Simulation summary

crystal & symmetry & case & theory & result & experiment \\
\hline
palladium selenide Pd₄Se & P4̄2₁c & - & PBEsol & length of lattice vector a 5.223 angstrom; lattice parameter c 5.639 angstrom; density 10.89 g/cm3; mean distance to the closest neighbouring atom 2.455 angstrom; minimum nearest-neighbour distance 2.455 angstrom & a = 5.23, c = 5.646 Å, density = 10.74 g/cm³ (pycnometry) \\
Hf-Al compound Hf₂Al₃ & Fdd2 & - & r2SCAN & length of lattice vector a 9.479 angstrom; b 13.75 angstrom; lattice parameter c 5.494 angstrom & a = 9.529, b = 13.763, c = 5.522 Å (on the paper's own axes) \\
Heusler LiAg₂Sn & - & - & PBEsol & length of lattice vector a 6.548 angstrom; density 8.077 g/cm3; mean distance to the closest neighbouring atom 2.835 angstrom; minimum nearest-neighbour distance 2.835 angstrom & a = 6.592 Å (X-ray diffraction) \\
indium gallium aluminum antimonide In₃GaAlSb₅ & Cm & Pb on the In site (site 1 of 3), 1 out of 9 & PBE & length of lattice vector a 15.24 angstrom; b 4.599 angstrom; lattice parameter c 11.24 angstrom; average distance from the impurity site to the 4 nearest atoms 2.978 angstrom; ΔV/V (per-atom volumes) 1.252 % & - \\
phenacite-type Ge₃N₄ & - & Sb on the Ge site, 1 out of 12 & PBEsol & length of lattice vector a 8.106 angstrom; lattice parameter c 3.130 angstrom; ΔV/V (per-atom volumes) 2.792 % & - \\
Al-Cu compound Al₂Cu & P3̄m1 & - & PBEsol & length of lattice vector a 2.842 angstrom; lattice parameter c 6.162 angstrom & - \\
Mo3InSe3 & P63/m & Sb substituting for Mo, 1 in 12 & PBE & length of lattice vector a 9.053 angstrom; lattice parameter c 4.566 angstrom; average distance from the impurity site to the 10 nearest atoms 2.894 angstrom; ΔV/V (per-atom volumes) 2.201 % & - \\
zirconium tantalum carbide ZrTa₄C₅ & I4/m & Ge on the C site (next to 4 Ta and 2 Zr), 1 out of 15 & PBEsol & length of lattice vector a 7.176 angstrom; lattice parameter c 4.532 angstrom; average distance from the impurity site to the 6 nearest atoms 2.444 angstrom; ΔV/V (per-atom volumes) 3.643 % & - \\